Computed values

[DD-r²SCANH with spin-orbit coupling] ZnGa2GeN4 [I-4]: Eg^dir − Eg (DD-r2SCANH) = 0.00 eV
[r2SCAN] monoclinic LiInS2 [Pm]: ε(0) = 8.2
[HSEsol] tetragonal AgBeP [P4/nmm]: V/N = 14.7 Å3/atom
[r2SCAN] rhombohedral Ba3Dy4O9 [R3]: mass density = 7.36 g/cc
[r²SCAN+rVV10] barium monoferrite (BaFe2S4): shear modulus G = 19 GPa, modulus of elasticity in tension = 49 GPa
[r2SCAN] Ir3Ge7-type Mo3Sb7: V/N = 22.3 Å3/atom
[r2SCAN] orthorhombic K2Mn3P3 [Imm2]: mass density = 3.13 g/cc, formation energy ΔEcp relative to the most competing phases = 191 meV/atom, cohesive energy (E_coh) = 3.19 eV per atom, DOS(EF) = 0.20 per eV per atom
[HSE06] Sb2Te3 [P4/m]: calculated electronic band gap = 0.00 eV; vs experiment: Sb2Te3 (R-3m): band gap = 0.28 eV
[r2SCAN] tetragonal Mg2MnF6 [P4_2/mnm]: calculated electronic band gap = 3.56 eV
[HSE06] α-BiNbO4: calculated electronic band gap = 4.31 eV; vs experiment: optical gap = 3.08 eV (at an unstated temperature, by diffuse reflectance, on a polycrystal)
[harmonic phonons (r²SCAN+U+rVV10, with PBE+U's Born charges)] KMnO2 [C2/m]: lowest q = 0 optical phonon wavenumber at the r2SCAN+U level (negative for an unstable mode) = 131 1/cm, ω_max(Γ) (r2SCAN+U, no LO-TO splitting) = 592 1/cm, min ωph(q) over cell-doubling q (r2SCAN+U, < 0 if imaginary) = 63 1/cm, imaginary soft-mode frequency from r2SCAN with a Hubbard U correction (most negative value, 0 if none) = 0 1/cm, highest lattice vibrational frequency from r2SCAN with a Hubbard U correction = 689 1/cm, r²SCAN+U mean phonon frequency ⟨ω⟩ = 312 1/cm
[r²SCAN+U] tetragonal KCuNiF6 [P4_2/mmc]: maximum local magnetic moment = 1.61 μ_B, saturation magnetisation μ_0M_s = 0.00 T